DFT results

Mg4O7Te in F-43m, no. 216, biaxially strained by -2.4% in the (001) plane by PBEsol → cell volume per atom 13 Å³/atom
Cl2InSe2Y, two-dimensional crystal, at the lattice parameters of YInTe2Cl2 by HSE06@PBE → theoretical energy gap 3.3 eV
BaH2 in Pnma by PBEsol → cell length a 6.694 Å, b lattice parameter 4.120 Å, c 7.758 Å, ρ_calc 4.326 g cm⁻³, ⟨dNN⟩ 2.639 Å, shortest interatomic distance involving Ba 2.568 Å; vs lab value: a = 6.81, b = 4.168, c = 7.87 Å (powder X-ray diffraction, on the paper's own axes), density = 4.21 g/cm³ (273 K, printed as specific gravity)
CGe2Pb2Ta in P3m1, no. 156 by PBE → cell volume per atom 23 Å³/atom
BiSbSe3 in R3m, no. 160 by PBE (remark: doubtful: it includes the strain energy of another functional's geometry) → ΔHf -0.3 eV/atom
GeSi3 in P-4m2, no. 115, biaxially strained by -1.5% in the (001) plane by PBEsol → cell length a 3.830 Å, c 5.559 Å, ρ_calc 3.195 g cm⁻³, ⟨dNN⟩ 2.357 Å, shortest Si–neighbor distance in the first coordination shell 2.348 Å, longest center-to-vertex distance in the Si coordination polyhedron 2.384 Å
CrNa4Ni3O8 in R-3m, no. 166 by PBE+U → magnetic moment per atom 0.4 μ_B/atom
Al6C10Hf3Zr3 in P3m1, no. 156, at a pressure of 10 GPa by r²SCAN → cell length a 3.287 Å, c 27.03 Å, ρ_calc 7.167 g cm⁻³, ⟨dNN⟩ 2.104 Å
ζ-Nb2O5 by PBE+D3(BJ) → cell length a 12.82 Å, b lattice parameter 4.894 Å, c 5.577 Å, ρ_calc 5.213 g cm⁻³, β (conventional cell) 104.6 °; vs lab value: a = 12.73 Å (crystal structure determination, on the paper's own axes), density = 5.29 g/cm³ (B, X-ray)
AlIn3N4 in C2/m, no. 12 by HSE06@PBE → theoretical minimum direct band gap 2.357 eV
Li3PO4 in Pnma, -3% biaxial strain in the (001) plane by PBEsol → cell volume per atom 9 Å³/atom; vs lab value: unstrained Li3PO4 (Pnma): volume = 9.83 Å³/atom (diffraction)
HfMoO8Ti2 in C2/m, no. 12 by MACE-MPA-0 (machine-learned potential) (remark: without LO-TO splitting) → maximum zone-center phonon frequency (no LO-TO splitting) 734 cm-1
MgO2Zn in P4/mmm, no. 123, biaxially strained by +3% in the (001) plane by rigid-ion Morse (force field) → E(ε) − E(0) 15.11 meV per atom, half-trace of the in-plane stress tensor (compression negative) 8.000 GPa
NiPd2PtSi4 in Pm, no. 6, biaxially strained by +0.75% in the (001) plane by PBE → cell length a 5.560 Å, b lattice parameter 3.529 Å, c 5.936 Å, ρ_calc 8.253 g cm⁻³, ⟨dNN⟩ 2.397 Å, shortest Ni–neighbor distance in the first coordination shell 2.362 Å
CoNi2RuSi8 in P2/m, no. 10 by PET-OMat-S (machine-learned potential) → lowest ω_opt(Γ) (< 0 if imaginary) 82.04 cm-1
VTiO3 in Pm-3m, at 4 GPa by r²SCAN → DOS near EF (about ±0.2 eV) 0.600 states/eV per atom, electron spin polarization in an energy window around EF 99.98 %, maximum spin magnetic moment on a single atom 2.748 μ_B